Computed values

EAM (force field) run on Ni3Cu4 [I4/mmm] (remark: without LO-TO splitting) finished: highest zone-center phonon frequency = 266 cm⁻¹
GGA-PBEsol run on vacancy-ordered double perovskite Cs2TeCl6 [Fm-3m], -0.5% uniaxial strain along [110] (remark: without LO-TO splitting) finished: highest zone-center phonon frequency = 278 cm⁻¹ [measured: unstrained Cs2TeCl6 (Fm-3m): highest zone-centre phonon = 289 cm⁻¹ (single crystal, Raman)]
optB88-vdW run on ordered ZnSe₀.₈Te₀.₂ [Imm2] (remark: without LO-TO splitting) finished: highest zone-center phonon frequency = 220 cm⁻¹
GGA-PBEsol run on B2 CuPd, under biaxial strain of +2% in the (001) plane (remark: without LO-TO splitting) finished: highest zone-center phonon frequency = 223 cm⁻¹
SevenNet-0+D3(BJ) (machine-learned potential) run on InSb3Se2Te4 [R3m] (remark: without LO-TO splitting) finished: highest zone-center phonon frequency = 174 cm⁻¹
GGA-PBE run on ordered Cd₀.₅Hg₀.₅S₀.₅Se₀.₅ [P3m1], uniaxially strained by +0.75% along [112̄0] (remark: without LO-TO splitting) finished: highest zone-center phonon frequency = 231 cm⁻¹
GGA-PBE run on beta-silicon nitride, +3.6% axial strain along [11̄00] at fixed cross-section (remark: without LO-TO splitting) finished: highest zone-center phonon frequency = 987 cm⁻¹ [measured: unstrained Si3N4 (P63/m): highest zone-centre phonon = 1047 cm⁻¹ (Raman)]
revPBE+D3 run on Sr₂CaO₃ [P3̄m1], under biaxial strain of +1.2% in the (0001) plane (remark: without LO-TO splitting) finished: highest zone-center phonon frequency = 461 cm⁻¹
Stillinger-Weber (force field) run on ordered Cd₀.₅Hg₀.₅S₀.₈₇₅Se₀.₁₂₅ [Pm] (remark: without LO-TO splitting) finished: highest zone-center phonon frequency = 371 cm⁻¹
GGA-PBEsol run on ZrTi2N2O [I4mm] (remark: without LO-TO splitting) finished: highest zone-center phonon frequency = 622 cm⁻¹
GGA-PBE run on thortveitite-type scandium disilicate (remark: without LO-TO splitting) finished: highest zone-center phonon frequency = 1111 cm⁻¹
PET-MAD-S 1.6 (machine-learned potential) run on Ti₄AgCu₃ [Amm2] (remark: without LO-TO splitting) finished: highest zone-center phonon frequency = 312 cm⁻¹